## CGeSi2 (R3m)
PBE+D3 results
DOS near E_F (about ±0.4 eV): 0.210 states/eV per atom

## N2TiZr (P4/mmm), boron at the nitrogen position (B_N) (next to 2 Ti and 4 Zr), site fraction 1/16
DFT (PBE) results
DOS near E_F (about ±0.4 eV): 0.417 states/eV per atom

## Cr3Ge2 (P-6m2), gallium at the germanium position (Ga_Ge) (3-fold site), site fraction 1/12
rVV10 results
DOS near E_F (about ±0.4 eV): 0.749 states/eV per atom

## Al7Cu (C2/m), silicon at the aluminum position (Si_Al) (site 1 of 4), site fraction 1/21
PBE+D3 results
DOS near E_F (about ±0.4 eV): 0.365 states/eV per atom

## CP4Ti5 (C2/m), neutral phosphorus monovacancy (V_P) (site 1 of 2), 30 atoms/cell
DFT (PBE) results
DOS near E_F (about ±0.4 eV): 0.537 states/eV per atom

## Al10MoW (P312)
MS2 results
remark: doubtful: the average over energy may be far from the value at the Fermi level itself, and can even change the other way
DOS near E_F (about ±0.4 eV): 0.184 states/eV per atom

## MoN2Ti (P3m1)
DFT (r2SCAN) results
DOS near E_F (about ±0.4 eV): 0.492 states/eV per atom

## PdNi (R-3m)
TPSS results
DOS near E_F (about ±0.4 eV): 1.314 states/eV per atom
near-E_F spin polarization: -63.03 %
maximum atom-resolved spin moment: 0.813 Bohr magnetons

## O8TaV3 (C2/m)
DFT (PBE) results
DOS near E_F (about ±0.4 eV): 0.525 states/eV per atom
near-E_F spin polarization: 97.39 %
maximum atom-resolved spin moment: 1.360 Bohr magnetons

## CoH (Fm-3m)
DFT (r2SCAN) results
DOS near E_F (about ±0.4 eV): 0.463 states/eV per atom
near-E_F spin polarization: -58.20 %
maximum atom-resolved spin moment: 1.435 Bohr magnetons
experiment: ordered moment 1.3 μB (powder, for Co)

## Zr4CuHg (P4/mmm), neutral Cu-on-Hg antisite, 24-atom cell
DFT (PBE) results
DOS near E_F (about ±0.4 eV): 0.853 states/eV per atom

## HfSi4Zr (Pmma)
DFT (PBE) results
DOS near E_F (about ±0.4 eV): 0.253 states/eV per atom

## PtSe2Te2Zr, bismuth at the tellurium position (Bi_Te) (next to 2 Pt and 1 Zr) in a sheet, x_Bi = 12.5%
DFT (PBE) results
DOS near E_F (about ±0.4 eV): 0.242 states/eV per atom

## AgAuNiPd (Cm), copper at the palladium position (Cu_Pd), x_Cu = 16.7%
DFT (PBE) results
remark: doubtful
DOS near E_F (about ±0.4 eV): 0.879 states/eV per atom
near-E_F spin polarization: -32.52 %

## BaO3Ta (Pm-3m), calcium at the barium position (Ca_Ba), site fraction 1/8
DFT (PBE) results
remark: doubtful
DOS near E_F (about ±0.4 eV): 0.265 states/eV per atom

## Zr2S2SeTe (P3m1), neutral Se-on-Te antisite, 24-atom cell
DFT (LDA) results
DOS near E_F (about ±0.4 eV): 0.471 states/eV per atom

## In3Te4 (R-3m), neutral tellurium monovacancy (V_Te) (6-fold site), 28 atoms/cell
DFT (LDA) results
DOS near E_F (about ±0.4 eV): 0.312 states/eV per atom

## HfW4Zr (F-43m)
DFT (PBEsol) results
DOS near E_F (about ±0.4 eV): 0.483 states/eV per atom

## LiZn (P4/mmm), neutral zinc monovacancy (V_Zn), 32 atoms/cell
revPBE results
DOS near E_F (about ±0.4 eV): 0.297 states/eV per atom

## orthorhombic PtSi (Pnma)
optB88-vdW results
DOS near E_F (about ±0.4 eV): 0.233 states/eV per atom

## HfS2Se2Ti (Pm), arsenic at the selenium position (As_Se) (next to 1 Hf and 2 Ti), site fraction 1/8
PBE+D3(BJ) results
DOS near E_F (about ±0.4 eV): 0.233 states/eV per atom

## Cu3InO2 (R-3m)
DFT (r2SCAN) results
DOS near E_F (about ±0.4 eV): 0.093 states/eV per atom

## N6Nb3Ta2V (P3)
DFT (r2SCAN) results
DOS near E_F (about ±0.4 eV): 0.188 states/eV per atom
ΔE_mix vs. P-6 Ta5VN6 and P-6 Nb5VN6: 4.246 meV per atom

## pyrite-type nickel disulphide (Pa-3)
DFT (PBE) results
DOS near E_F (about ±0.4 eV): 0.761 states/eV per atom

## B2 NiGa (Pm-3m), neutral Ni vacancy, 32-atom cell
r²SCAN+SOC results
DOS near E_F (about ±0.4 eV): 0.436 states/eV per atom

## fluorite-type CoSi2 (Fm-3m), neutral Si interstitial, 48-atom cell
DFT (PBEsol) results
DOS near E_F (about ±0.4 eV): 0.258 states/eV per atom

## Al2CuIr (Cmme), iron at the aluminum position (Fe_Al) (12-fold site), site fraction 1/16
DFT (r2SCAN) results
DOS near E_F (about ±0.4 eV): 0.124 states/eV per atom
near-E_F spin polarization: -27.53 %
total spin magnetic moment of the cell: 3.937 Bohr magnetons
maximum atom-resolved spin moment: 3.108 Bohr magnetons

## C2Mo3N2Nb (P3m1), boron at the carbon position (B_C) (next to 6 Mo), site fraction 1/8
DFT (LDA) results
DOS near E_F (about ±0.4 eV): 0.312 states/eV per atom

## MoS4Ta (P-6m2), antimony at the tantalum position (Sb_Ta), x_Sb = 25%
PBE+D3(BJ) results
DOS near E_F (about ±0.4 eV): 0.216 states/eV per atom

## Mo6SbS8 (R-3), neutral O interstitial, 30-atom cell
GFN1-xTB (tight binding) results
DOS near E_F (about ±0.4 eV): 0.535 states/eV per atom

## zirconium disilicide (P21/m)
DFT (PBE) results
DOS near E_F (about ±0.4 eV): 0.244 states/eV per atom

## CSTl2V (P-6m2)
DFT (PBE) results
DOS near E_F (about ±0.4 eV): 0.474 states/eV per atom
near-E_F spin polarization: 58.93 %
maximum atom-resolved spin moment: 0.866 Bohr magnetons